- NbCoB₂ in Pnma, no. 62: r²SCAN+rVV10 volume 9 Å³/atom; vs observed: volume 9.72 Å³/atom (diffraction)
- TiRhCu in I4mm, no. 107: r2SCAN volume 14 Å³/atom
- TaRh₂ in Cmmm, no. 65: PET-OMat-S (machine-learned potential) volume 15 Å³/atom
- Fe₄Pd₄Ni in I4/mmm, no. 139: r2SCAN volume 13 Å³/atom
- melilite-type Sr₂MgSi₂O₇: HSE06 volume 14 Å³/atom; vs observed: volume 13.81 Å³/atom (293 K, diffraction)
- LaCuO₃ in Ama2, no. 40: r2SCAN volume 14 Å³/atom; vs observed: LaCuO3 (P4/mmm): volume 11.59 Å³/atom (diffraction)
- RbKScSbTe₄ in P2/m, no. 10: LDA volume 33 Å³/atom
- ordered Si₀.₅Ge₀.₅ in C2, no. 5: PBEsol volume 21 Å³/atom
- CrIr₃ in P6₃/mmc, no. 194: SevenNet-0 (machine-learned potential) volume 14 Å³/atom
- CsCo₂S₂ in I4/mmm, no. 139: r2SCAN volume 21 Å³/atom
- Cu3NiTe3Se in R3m: AM05 volume 22 Å³/atom
- SrCO₃ in R32, no. 155: HSE06 volume 15 Å³/atom; vs observed: SrCO3 (Pnma): volume 12.95 Å³/atom (diffraction)
- InGa₃AsSb₃ in Amm2, no. 38: HSE06 volume 29 Å³/atom
- Zr₃Au in P4/mmm, no. 123: PBEsol volume 21 Å³/atom; vs observed: Zr3Au (Pm-3n): volume 20.64 Å³/atom (diffraction)
- LaYO₃ in C2/m, no. 12: PBEsol volume 15 Å³/atom
- Mn4FeNi5 in C2/m: MACE-MPA-0 (machine-learned potential) volume 12 Å³/atom
- Ir₃Ga₂Al in P4/mmm, no. 123: PET-MAD-S 1.6 (machine-learned potential) volume 14 Å³/atom
- MgPb₇SeS₇ in Cm, no. 8: PET-OMAD-S (machine-learned potential) volume 25 Å³/atom
- Ge8SnSi in Cm: GFN1-xTB (tight binding) volume 25 Å³/atom
- Hg₄Mg₆S₂TeSe₇ in Pm, no. 6: MACE-MPA-0 (machine-learned potential) volume 28 Å³/atom
- NaLuO2 in I41/amd: PBEsol volume 13 Å³/atom
- Cs₂RuO₂Cl₄ in I4/mmm, no. 139: PBEsol volume 28 Å³/atom
- Si₂S₃O in C2, no. 5: PBEsol volume 20 Å³/atom
- Mg₃Pd₃Ga₂ in Cmcm, no. 63: PBEsol volume 17 Å³/atom